{"compound": "ScZr₂N₃", "space_group": "#164", "method": "HSE06", "density of states within about 0.2 eV of the Fermi level [states/eV per atom]": 0.222}
{"compound": "BaPbF6", "space_group": "R-3", "method": "LAK", "remark": "doubtful", "hole mass (harmonic mean over directions) [m_e]": 3.920}
{"compound": "Fe2PtPd", "space_group": "P4/mmm", "system": "+1.6% biaxial strain in the (001) plane", "method": "LDA", "density of states within about 0.2 eV of the Fermi level [states/eV per atom]": 0.739, "mean Fermi velocity [10⁵ m/s]": 4.044, "spin polarisation near the Fermi level [%]": -34.13, "largest spin moment on one atom [μB]": 2.738, "energy relative to the unstrained cell [meV/atom]": 5.734, "mean in-plane stress, positive in tension [GPa]": 4.463}
{"compound": "BaCaPtAl", "space_group": "#160", "method": "SevenNet-l3i5 (machine-learned potential)", "formation energy [eV per atom]": -0.7}
{"compound": "BaMn2NAs", "space_group": "I4mm", "method": "HSE06", "remark": "doubtful: it relaxed to a cell whose proportions differ from the given one's by over 8%", "net magnetic moment [μB per atom]": 2.0}
{"compound": "zincblende CdSe", "system": "biaxial ε∥ = +1.5%, (111) plane", "method": "r2SCAN", "volume [Å³ per atom]": 29, "experiment": "unstrained CdSe (P63mc): volume 28.05 Å³/atom (diffraction)"}
{"compound": "beta-Be₃N₂", "system": "biaxial ε∥ = -1.2%, (0001) plane", "method": "PET-OMAD-S (machine-learned potential)", "remark": "without LO-TO splitting", "highest zone-center phonon frequency [cm⁻¹]": 1073}
{"compound": "Ag₃AuTeSe", "space_group": "#146", "system": "(0001)-plane biaxial strain: +1.6%, cell clamped out of plane", "method": "r2SCAN", "lowest optical phonon at the zone centre (negative if imaginary) [cm⁻¹]": 42.32}